Calculations on trigonal NbMo2S3Se3 (P3m1) (+1.5% biaxial strain in the (0001) plane) with PBE+rVV10L yield a density of states within about 0.2 eV of the Fermi level of 0.296 states/eV per atom.

With GGA-PBEsol, we obtain for δ-NbH2 a density of states within about 0.2 eV of the Fermi level of 0.332 states/eV per atom and a mean Fermi velocity of 5.428 10⁵ m/s.

With GGA-PBEsol, we obtain for monoclinic GaNbO4 (P2/m) (remark: doubtful: it includes the strain energy of another functional's geometry) a formation energy of -2.11 eV/atom.

Calculations on a sheet of NiV2O6 (+1% biaxial strain in its plane) with GGA-PBEsol yield a hole mass (harmonic mean over directions) of 2.432 m_e, a largest spin moment on one atom of 1.457 μB, an energy relative to the unstrained cell of 0.468 meV/atom and a mean in-plane stress, positive in tension of 0.739 N/m.

With HSE, we obtain for a free-standing 2D crystal of Si3H an ionization potential of 5.00 eV.

With GGA-PBE, we obtain for InAlO3 (R3m) (-0.8% uniaxial strain along [0001]) a volume of 11.2 Å³/atom.

Calculations on triclinic SnGeS3Se (P1) with r²SCAN yield a lattice constant a of 5.835 Å, a lattice constant b of 5.941 Å, a lattice constant c of 6.270 Å, a density of 3.684 g/cm³, a mean distance to the nearest neighbour of 2.279 Å and a shortest distance from Se to its first shell of neighbours of 2.356 Å.

Calculations on α-TiO (C2/m) with GGA-PBEsol yield a lattice constant a of 9.206 Å, a lattice constant b of 4.123 Å, a lattice constant c of 5.761 Å, a density of 5.082 g/cm³, a mean distance to the nearest neighbour of 2.019 Å and a β of the conventional cell of 107.4 °. Measurements on TiO (C2/m) find a = 5.862, b = 4.143, c = 9.342 Å (monoclinic vacancy-ordered Ti5O5, A12/m1 setting, X-ray powder diffraction, on the paper's own axes) and a density of 4.93 g/cm³ (α, monoclinic, theoretical density).

Calculations on tetragonal Zn4GeSiO8 (I-4) (+1.5% uniaxial strain along [100]) with GGA-PBE yield a computed band gap of 2.38 eV.

Calculations on rhombohedral Zn5S2Se2Te (R3m) with GGA-PBEsol yield a formation energy of -0.63 eV/atom.

Calculations on MoReSe4 (P-6m2) (at 3 GPa) with rev-vdW-DF2 yield a change in volume of -5.750 %.

With GW (G0W0@LDA), we obtain for trigonal HfSnS4 (P3m1) (+2% biaxial strain in the (0001) plane) a computed band gap of 1.88 eV.

With GGA-PBEsol, we obtain for rhombohedral CdPtF6 (R-3m) an electron effective mass of 1.24 m_e.

Calculations on trigonal CaMn2SbBi (P3m1) (+1.6% uniaxial strain along [11-20], other dimensions held) with GGA-PBEsol yield a magnetic moment of 0.00 μB/atom.

With rev-vdW-DF2, we obtain for tetragonal BaBiS2F (P4/nmm) (remark: doubtful) a lowest optical phonon at the zone centre (negative if imaginary) of -420.4 cm⁻¹.

With GGA-PBEsol, we obtain for orthorhombic Ga2AlAs3 (Imm2) (-2% biaxial strain in the (001) plane) a computed band gap of 0.97 eV.

With GGA-PBE, we obtain for Cd3AlGaSnO8 (Cm) (+1% biaxial strain in the (010) plane) (remark: doubtful) a hole mass (harmonic mean over directions) of 2.527 m_e.

With GGA-PBE, we obtain for LiPd (P-6m2) (+1.5% biaxial strain in the (10-10) plane) a volume of 14.4 Å³/atom. Experiment gives unstrained LiPd (P-6m2) a volume of 13.85 Å³/atom (diffraction).

Calculations on hexagonal ZrIr3B2 (P6/mmm) (on the lattice of ZrCo3B2) with DFT-LDA yield a density of states within about 0.2 eV of the Fermi level of 0.345 states/eV per atom.

With GGA-PBEsol, we obtain for orthorhombic YScAlN3 (Imm2) a longest distance from Y to its first shell of neighbours of 2.361 Å.

Calculations on ScTaC2 (P63/mmc) with PET-OMat-S (machine-learned potential) yield a volume of 11.8 Å³/atom.

With GGA-PBEsol, we obtain for a free-standing 2D crystal of NaNbCl6 (+1.5% biaxial strain in its plane) a lowest optical phonon at the zone centre (negative if imaginary) of 20.04 cm⁻¹.

Calculations on anatase (TiO2) with GGA-PBEsol yield a lowest optical phonon at the zone centre (negative if imaginary) of 139.5 cm⁻¹ and a mean electronic relative permittivity of 6.716. In the lab, it shows an electronic permittivity of 6.25 (anatase, at 600 nm).

With GGA-PBEsol, we obtain for trigonal Ba2ZrTiTe6 (P-3m1) a formation energy of -1.13 eV/atom.